- AlGaIn₂Se₄ (space group C2): GW (G0W0@HSE06) computed Eg 2.16 eV
- MoScV₄ (space group F4̄3m), in the unit cell of ScMoCr₄: DFT-PBEsol average DOS within approximately ±0.2 eV of the Fermi level 1.628 states/eV per atom
- Au₄Pt₂Rh₃ (space group Fmm2): hybrid DFT (HSE06) (remark: doubtful) volume per atom 15.9 Å3/atom
- FeGaGe (space group F4̄3m): DFT (r2SCAN) (remark: doubtful: a missing or small moment may come from starting with too little spin, or none; without LO-TO splitting) ω_max(Γ) 216 cm⁻¹
- indium oxide (space group C2/m), uniaxial strain ∥ [100]: +3%, transverse dimensions constant: PBE0 computed Eg 2.71 eV [measured: In2O3 (Ia-3): optical gap 3.75 eV (undoped)]
- B2 ruthenium monosilicide, -1.2% uniaxial strain parallel to [111]: DFT (r2SCAN) lowest q = 0 optical phonon frequency ν_opt (minus sign if imaginary) 225.4 cm⁻¹
- Ca₂ClP (space group R3̄m): DFT-PBEsol formation energy per atom -1.70 eV/atom
- Ge₃Sr₂Zn (space group Cm): DFT-PBEsol mean distance between the Ge site and its first-shell neighbors 2.929 angstrom
- ordered Ga₀.₅In₀.₅P (space group C2/m): DFT-PBEsol highest phonon frequency at q = 0 for the cell used in the calculation 456.4 cm⁻¹
- Cd₅SSe₂Te₂ (space group R3m): DFT (LDA) average DOS within approximately ±0.2 eV of the Fermi level 0.237 states/eV per atom
- CdGaInSe₂Te₂ (space group C2), +2.4% uniaxial strain parallel to [001]: DFT-PBEsol volume per atom 30.4 Å3/atom
- NaHS (space group I4/m), +1.2% biaxial strain in the (001) plane: PBE0 computed Eg 4.63 eV
- WC-type zirconium monotelluride, +1.5% uniaxial strain parallel to [112̄0]: N12-SX volume per atom 23.7 Å3/atom [measured: unstrained ZrTe (P-6m2): volume 23.68 Å³/atom (diffraction)]
- LaGa2Ge2 (space group P-3m1): optB88-vdW volume per atom 23.5 Å3/atom
- perovskite O₃RuY, +0.8% biaxial strain parallel to (010): hybrid DFT (HSE06) net magnetization 0.20 Bohr magnetons per atom
- IrLaYZn (space group F4̄3m): hybrid DFT (HSE06) computed Eg 0.00 eV